First-principles data

LuNiSi3 (Cmmm) was studied in vdW-DF2, where its V/N equals 16.9 Å3/atom. Within AM05, La2MgTiO6 (P21/c) is found to have a V/N of 12.1 Å3/atom. In the lab, it shows a volume of 12.10 Å³/atom (diffraction).